Calculated properties

At the r2SCAN level, NaTiO2 [R3m] shows a cell length a of 2.953 Å and a length of lattice vector c of 16.80 Å.
According to PBE, Y$_{2}$O$_{3}$ [#167] has a cell length a of 5.792 Å, a length of lattice vector c of 15.15 Å, a density of 5.110 g/cm3, an average distance from each atom to its closest neighbor of 2.240 Å and a shortest interatomic distance of 2.240 Å. When Y2O3 (cubic, Ia-3) is measured, the density is 5 g/cm³.
According to LDA, substitutional Sn on the Ga site (Sn$_\text{Ga}$) in GaInAg$_{2}$Te$_{4}$ [#82] (1 in 4) has a cell length a of 6.353 Å, a length of lattice vector c of 12.35 Å, an avg. dopant–NN distance (4 neighbors) of 2.863 Å and a per-atom volume change ΔV/V$_{0}$ of 2.168 %.
According to r2SCAN, AuK$_{3}$Ge$_{4}$ [#59] has a cell length a of 6.690 Å, a b-axis lattice constant of 11.89 Å, a length of lattice vector c of 6.098 Å, a density of 4.140 g/cm3, an average distance from each atom to its closest neighbor of 2.840 Å and an average distance from Ge to its 4 nearest neighbors of 2.611 Å. Experimentally, AuK3Ge4 (Pmmn) has a = 6.655, b = 11.911, c = 6.081 Å (diffraction, on the paper's own axes).
At the PBE level, O substituting for N (site 3 of 4) in α-Si3N4 [P31c] (1 in 16) shows a cell length a of 7.833 Å, a length of lattice vector c of 5.710 Å, an avg. dopant–NN distance (3 neighbors) of 1.921 Å and a per-atom volume change ΔV/V$_{0}$ of 1.384 %.
At the PBEsol level, Au$_{2}$Ag [#71] shows a cell length a of 2.854 Å, a b-axis lattice constant of 4.096 Å, a length of lattice vector c of 8.642 Å, a density of 16.50 g/cm3, an average distance from each atom to its closest neighbor of 2.854 Å and a shortest interatomic distance of 2.854 Å.
According to r2SCAN, substitutional P on the As site (P$_\text{As}$) in B1 YAs (1 in 16) has a cell length a of 5.816 Å, an avg. dopant–NN distance (6 neighbors) of 2.878 Å and a per-atom volume change ΔV/V$_{0}$ of -0.451 %.
At the PBEsol level, Si substituting for C (site 2 of 3) in Ta4NbC5 [R-3m] (1 in 20) shows a cell length a of 3.169 Å, a length of lattice vector c of 38.81 Å, an avg. dopant–NN distance (6 neighbors) of 2.412 Å and a per-atom volume change ΔV/V$_{0}$ of 2.528 %.